First-principles data

formula  space group  case  method  remark  computed band-gap energy [eV]  experimental value
Pt2Si  P-62m  -  AM05  -  0.00  -
Al$_{5}$N$_{4}$As  Imm2, #44  -  HSE06 hybrid DFT  -  0.00  -
barium dititanate (BaTi$_{2}$O$_{5}$)  Pmmn, #59  -  evGW@r2SCAN  -  6.57  BaTi2O5 (C2): optical gap = 3.4 eV (roughly, at an unstated temperature, from the optical absorption edge, on a single crystal)
SrB$_{2}$SiO$_{6}$  R$\bar{3}$, #148  with the lattice vectors of CaB$_{2}$SiO$_{6}$  HSE06 hybrid DFT  -  7.64  -
bismuthinite (bismuth sulfide)  -  +1.5% (100) biaxial strain, out-of-plane dimension fixed  HSE06+D3(BJ)  -  1.94  unstrained Bi2S3 (Pnma): band gap = 1.3 eV (298 K)
ordered Ga$_{0.75}$Al$_{0.25}$As$_{0.5}$Sb$_{0.5}$  R3m, #160  uniaxial strain ∥ [1$\bar{1}$00]: -2%  DFT-LDA  -  0.00  -
rubidium calcium zinc fluoride Rb$_{2}$CaZnF$_{6}$  Fm$\bar{3}$m, #225  -  PBEsol0  -  8.54  -
Be3ZnTe4  P-43m  -  SCAN+rVV10  -  2.13  -
MgCN2  R-3m  -  WC  -  3.79  -
In5GaP5As  P3m1  +2% biaxial strain in the (11-20) plane  HSE06 hybrid DFT  -  0.65  -
SbSO  I4/mmm, #139  uniaxial strain ∥ [110]: -2%  HSE06 hybrid DFT  doubtful  0.43  -
TaCo$_{4}$Al$_{5}$ intermetallic  P4/mmm, #123  -  HSE06 hybrid DFT  -  0.00  -
TlInZnSiTe$_{4}$  I222, #23  uniaxial strain ∥ [100]: +1.5%  LAK  -  0.65  -
Sc$_{2}$RuIn intermetallic  P4/mmm, #123  1.5 GPa  DFT (PBEsol)  -  0.00  -
copper indium scandium oxide Cu$_{2}$InScO$_{4}$  C2/m, #12  -  GW (G0W0@HSE06)  -  2.95  -
Cu4TaNb3O12  C2  -  HSE06 hybrid DFT  -  2.49  -
BaAg$_{2}$Sn$_{3}$ intermetallic  P6/mmm, #191  -  HSEsol  -  0.00  -
Pb3Zn2Te5  C2/m  -  HSE06 hybrid DFT  -  0.00  -
ordered Sc$_{0.5}$Ga$_{0.5}$N  P3m1, #156  [1$\bar{1}$00] axis strained by -4.5%, remaining dimensions unchanged  HSE06 hybrid DFT  -  3.66  -
ordered Ge$_{0.75}$Si$_{0.25}$  R3m, #160  +2% (0001) biaxial strain, out-of-plane dimension fixed  r2SCAN meta-GGA  -  0.32  -
TaNiCu$_{2}$ intermetallic  P4/mmm, #123  with the lattice vectors of TaNiAl$_{2}$  HISS  -  0.00  -
copper gallium chloride CuGaCl$_{4}$  I$\bar{4}$, #82  +2% (001) biaxial strain  r2SCAN meta-GGA  -  2.43  -
Lu2CrO6  I-42m  -  B1WC  -  3.64  -
paratellurite (tellurium dioxide)  -  -  HISS  -  4.76  band gap = 3.69 eV (powder, 295 K, diffuse reflectance)
CsMg2Hg2As3  Pmmm  -  r2SCAN meta-GGA  -  0.32  -
CdSn3Se4  P4/mmm  +1.5% shear strain between [100] and [001]  HSE03  -  0.00  -
zinc metasilicate (ZnSiO$_{3}$)  C2/m, #12  -  HSE06 hybrid DFT  -  4.84  -
cesium hafnium iodide (Cs$_{2}$HfI$_{6}$)  Fm$\bar{3}$m, #225  -  mTASK  -  3.49  -
Fe$_{2}$Co intermetallic  I4/mmm, #139  16 GPa  HISS  -  0.00  -
HfZrTiS6  P3m1  +1.5% strain applied along the [11-20] axis  HISS  doubtful: the cells may differ in a second way, such as a distortion that only some of them made, so their differences needn't come from the stated change  1.56  -
scandium gallium aluminum nitride Sc$_{4}$GaAlN$_{6}$  Amm2, #38  -  DSH  -  1.92  -
Ag$_{2}$HgZrSTe$_{3}$  Cm, #8  -  HSE06 hybrid DFT  -  0.80  -